Simulation summary

epsilon-SnAg3 was studied in PBE, where its V/N equals 19.4 Å³/atom. Experiment gives SnAg3 (Pmmn) a volume of 18.49 Å³/atom (diffraction). Al2Ga2SbAs3 (P3m1, No. 156) was studied in r2SCAN (remark: doubtful: it includes the strain energy of another functional's geometry), where its formation energy per atom equals -0.43 eV atom⁻¹. Ca replacing K (10-fold site) in CdK4As2 (R-3m, No. 166) (substituted fraction x = 1/16) was studied in r2SCAN, where its computed widest DOS gap near the Fermi level EF equals 0.888 eV and its computed gap between the highest occupied and lowest unoccupied levels equals 0.000 eV. Ti2GeO6 (C2, No. 5) was studied in PBEsol (remark: doubtful), where its directional harmonic mean hole mass ⟨1/mh*⟩⁻¹ equals 2.511 mₑ. Bi replacing Te (site 1 of 4) in Pt3Se2Te4 (Cm, No. 8) (12.5% Bi doping) was studied in PBE, where its electronic density of states near the Fermi level (within about 0.4 eV) equals 0.322 states/eV per atom. A freestanding sheet of MoNbS4 (Cm, No. 8) (2-layer-thick film) was studied in LDA, where its electronic density of states near the Fermi level (within about 0.2 eV) equals 0.533 states/eV per atom. Within PBEsol, a neutral O-site vacancy (site 3 of 3) in CSi2O6 (C2, No. 5) (supercell size: 36 atoms) is found to have a maximum atomic displacement in the host lattice of 0.607 Å. Within r2SCAN, a film, in (11-20) orientation, of KO3Br (≈12 Å thick, O → Se substitution at the outermost O sites) is found to have an IP of 6.11 eV.